[PBE0@PBE] Zr₇P₄O₈ [P1̄]: calculated band gap = 2.01 eV
[PBE+D4] buetschliite (K₂CaC₂O₆), under biaxial strain of -3% in the (0001) plane: calculated band gap = 4.35 eV
[PBE] ZrTa₂N₃ (zirconium tantalum nitride) [C2/m], uniaxially strained by +1.5% along [001]: calculated band gap = 0.00 eV
[GW (G₀W₀@PBE)] wurtzite BN: calculated band gap = 6.72 eV [observed: BN (phase not stated): band gap = 5.9 eV (298 K)]
[GLLB-SC] Tl₉Sb₂AsS₉ [P3m1], under biaxial strain of +3% in the (112̄0) plane: calculated band gap = 3.00 eV
[PBEsol] K2ClBr [R-3m]: calculated band gap = 4.53 eV
[SCAN] Zn₄S₃O [Cm], under biaxial strain of +1.2% in the (010) plane: calculated band gap = 1.02 eV
[PBE] zincblende InAs, under biaxial strain of +2% in the (110) plane: calculated band gap = 0.00 eV [observed: unstrained InAs (F-43m): band gap = 0.35 eV (300 K)]
[GW (G₀W₀@PBE)] Ga₂TeSe [R3m]: calculated band gap = 0.82 eV [observed: GaTe0.5Se0.5 (alloy, monoclinic, C2/m): band gap = 1.8 eV (nanostructure, photoluminescence)]
[PBE] gamma-brass Cu₅Zn₈, under biaxial strain of +0.5% in the (001) plane: calculated band gap = 0.00 eV [observed: unstrained Cu5Zn8 (I-43m): band gap = 0 eV (metallic, no gap)]
[HSE06@PBE] Sn₂S₃Se [P3m1]: calculated band gap = 1.19 eV
[HSE06@PBE] BCT-ZnO, under 3 GPa: calculated band gap = 2.65 eV [observed: ZnO (hexagonal) at ambient pressure: band gap = 3.44 eV (direct, at low temperature)]